Computed values

Task: estimate the r²SCAN+rVV10 result for monoclinic TiS₃ (P2₁/m) (300 K).
Answer: lattice thermal conductivity 8.5 W/(m K), isotopically pure lattice thermal conductivity 8.6 W/(m K), lattice thermal conductivity in 100 nm grains 5.8 W/(m K), lattice thermal diffusivity 4.4 mm²/s, isochoric heat capacity 1.93 MJ/(m³ K) and heat capacity weighted anharmonic linewidth percent of frequency 2.4
When it is measured, the thermal conductivity is 3.5 W/(m K) (polycrystal, 95% dense, laser flash diffusivity from 323 K).

Task: estimate the HSE06 + SOC result for n-type carriers in orthorhombic SrLaAuO₃ (Cmcm).
Answer: Seebeck coefficient at 600 K (doping 1e+18 per cm³) -644 μV/K, Seebeck coefficient at 600 K (doping 1e+19 per cm³) -446 μV/K, Seebeck coefficient at 600 K (doping 1e+20 per cm³) -248 μV/K and Seebeck coefficient at 600 K (doping 1e+21 per cm³) -63 μV/K